Simulation summary

Formula; Space group; System; experiment; Functional; Remark; Result
monoclinic Pt4Pd3Co2; C2/m; -; -; PET-OMat-S (machine-learned potential); without LO-TO splitting; ω_max(Γ) 208 1/cm
ZnCdMnNbO6; P1; spins ferromagnetic; -; r2SCAN+rVV10; -; net spin moment 0.4 μ_B/atom
tetragonal ordered Ta0.5Nb0.5Rh3; P4/mmm; biaxial ε_∥ = -3%, (001) plane; -; HSE; -; DOS within ~0.2 eV of E_F 0.323 states/eV per atom
NpSi2; C2/c; +1.5% biaxial strain in the (001) plane; -; HSE; -; calculated VBM–CBM gap 0.0 eV
rhombohedral Ca4N2BrI; R-3m; -; -; PET-MAD-S 1.6 (machine-learned potential); -; V/N 22 Å3/atom
tetragonal ordered MnSe0.2Te0.8; I-4m2; at the lattice parameters of Cd5SeTe4; -; HSE; -; "⟨d_NN⟩ 2.792 Å; average distance from the Mn site to its 4 nearest neighbors 2.807 Å"
trigonal HfGeSi2O8; P3; biaxial ε_∥ = -1.6%, (0001) plane; -; r²SCAN; -; perpendicular strain ε_⊥ along the (0001) normal 0.482 %
triclinic C6H16Al2Cl4N2; P-1; +0.5% uniaxial deformation along [010]; -; HSE06+D3; -; calculated lowest direct bandgap 7.240 eV
monoclinic AuCoBa4; C2/m; -; -; HSE; without LO-TO splitting; ω_max(Γ) 103 1/cm
tetragonal CdBa4O5; I4/m; -; -; SCAN+rVV10; -; formation enthalpy -2.5 eV/atom
Mn2FeSn; P4/mmm; -; -; GGA-PBEsol; -; "DOS within ~0.2 eV of E_F 0.804 states/eV per atom; average Fermi velocity 2.243 10⁵ m/s; spin polarisation in the vicinity of the Fermi level 0.82 %; largest single-site spin moment (m_max) 2.180 Bohr magnetons; MAE (positive for easy axis) 0.040 meV per atom; MAE density (easy axis if positive) 0.485 MJ/m³"
N; C2221; at 1 GPa; N2 (solid) at ambient pressure: refractive index = 1.22 (at 488 nm, 60 K); rev-vdW-DF2; -; "absorption edge at α = 10 μm⁻¹ 7.589 eV; spectral reflectance at 589 nm 3.972 %; RI at 589 nm 1.498; extinction coefficient k at 589 nm 0.000; RI at 193 nm 1.722; extinction coefficient k at 193 nm 0.000"
rhombohedral Ge5Si2C7; R3m; -; -; rev-vdW-DF2; -; formation enthalpy 0.6 eV/atom
tetragonal CuCoTi; I4mm; -; -; r²SCAN; -; "DOS within ~0.2 eV of E_F 0.613 states/eV per atom; average Fermi velocity 2.675 10⁵ m/s; spin polarisation in the vicinity of the Fermi level -45.25 %; largest single-site spin moment (m_max) 1.270 Bohr magnetons"
Y2Co2CPb2; C2/m; -; -; GGA-PBEsol; -; formation enthalpy -0.3 eV/atom
hexagonal PF3; P63mc; 4 GPa; -; r2SCAN+D3(BJ); -; V/N 13 Å3/atom
trigonal TiCu2N2; P-3m1; -; -; r²SCAN; -; "lattice parameter a 3.014 Å; lattice constant c 6.427 Å; ρ 6.666 g/cc; ⟨d_NN⟩ 2.077 Å"
orthorhombic AuAsS; Pca21; biaxial ε_∥ = -1.5%, (001) plane; -; HSE06+D3; -; "maximum first-shell bond length around arsenic 2.479 Å; perpendicular strain ε_⊥ along the (001) normal 0.498 %"
monoclinic BiLuSr2O6; C2/m; -; -; GGA-PBEsol; -; θ_D^el 399.9 K
orthorhombic Ni3Sr4As; Pmm2; at the lattice parameters of Sr4Ni3P; -; r²SCAN; -; "⟨d_NN⟩ 2.672 Å; average distance from the As site to its 2 nearest neighbors 2.326 Å"
chalcopyrite GaCuS2; I-42d; +0.75% uniaxial deformation along [100]; unstrained GaCuS2 (I-42d): volume = 18.75 Å³/atom (diffraction); r²SCAN; -; V/N 19 Å3/atom
stannite-type SnHgCu2Te4; -; -2.4% uniaxial deformation along [001]; -; SOGGA; -; "strain energy 1.701 meV per atom; axial stress under uniaxial loading (tensile positive) -0.747 GPa"
tetragonal AlIn4CuTe8; P-42m; -; -; evGW0@r2SCAN; -; calculated lowest direct bandgap 0.885 eV
cubic CoPTe; P213; -; -; GGA-PBEsol; doubtful; "direction-averaged optical dielectric constant 30.29; n_∞ (orientational average) 5.504"
rhombohedral Zn5Hg2S5Se2; R3m; +1.6% biaxial (0001) strain at constant perpendicular cell length; -; r²SCAN; -; electron effective mass 0.12 m₀
Sn3As2Se6; P-3; -; -; LAK; doubtful: it includes the strain energy of another functional's geometry; formation enthalpy -0.2 eV/atom
cubic YKRb2F6; -; -; -; r²SCAN; -; formation enthalpy -3.6 eV/atom
Ca6Mg2CN; P4/mmm; at 1 GPa; -; r²SCAN; -; calculated VBM–CBM gap 0.0 eV
monoclinic CrPdSe4; P2/m; -; -; PBEsol+DMFT; -; calculated VBM–CBM gap 0.0 eV
cubic SnSrS3; Pm-3m; 12 GPa; -; GGA-PBEsol; -; "ν_H 0.332; polycrystalline longitudinal sound velocity 6.057 km s⁻¹; transverse acoustic velocity v_T in polycrystalline form 3.035 km s⁻¹; θ_D^el 364.5 K"
monoclinic Ru3NbO8; C2/m; 5 GPa; -; PBEsol+U; -; DOS within ~0.4 eV of E_F 0.690 states/eV per atom
hexagonal WTaN2; P-6m2; biaxial ε_∥ = -1.2%, (0001) plane; -; GGA-PBEsol; -; "DOS within ~0.2 eV of E_F 0.386 states/eV per atom; average Fermi velocity 5.884 10⁵ m/s; strain energy 7.285 meV per atom; average in-plane stress (tensile positive) -9.555 GPa"